Simulation summary

We ran PET-OMAD-S+D3(BJ) (machine-learned potential) on In5GaP2As4 [Cm] and found that its cell volume per atom is 25.5 A^3/atom.
We ran PET-OMat-S (machine-learned potential) on Al1 Ga1 N2 [R3m] and found that its cell volume per atom is 11.2 A^3/atom.
When N4 Sn3 [P31c] is calculated with SevenNet-l3i5 (machine-learned potential), the cell volume per atom is 17.5 A^3/atom.
We ran LDA on K1 Mg1 N2 Y1 [P-4m2] (pressure: 3 GPa) and found that its cell volume per atom is 19.3 A^3/atom.
We ran MACE-MPA-0 (machine-learned potential) on C8 Nb7 Ta1 [P2/m] and found that its cell volume per atom is 11.4 A^3/atom.
When Al6 Nb1 Ta1 [C2/m] (C2/m atomic arrangement with 50% mixed pairs) is calculated with MACE-MPA-0 (machine-learned potential), the cell volume per atom is 15.3 A^3/atom.
When Fe3 Si5 Sn1 Zr3 [Immm] is calculated with PBE, the cell volume per atom is 15.0 A^3/atom.
Measurements on ZnS (F-43m) find a volume of 20.51 Å³/atom (diffraction). We ran PBEsol on zinc-blende ZnS and found that its cell volume per atom is 19.1 A^3/atom.
When Ag2 Au3 Sn1 [C2/m] (+1.2% biaxial strain parallel to (001)) is calculated with PBEsol, the cell volume per atom is 18.1 A^3/atom.
We ran PBE on Al1 As4 In3 [Cm] (Cm atomic arrangement with 46% mixed pairs) and found that its cell volume per atom is 27.9 A^3/atom.
We ran SCAN on Si3 Sn1 [P-4m2] and found that its cell volume per atom is 23.2 A^3/atom.
We ran AM05 on NbP [P63/mmc] (started as wurtzite) and found that its cell volume per atom is 18.9 A^3/atom.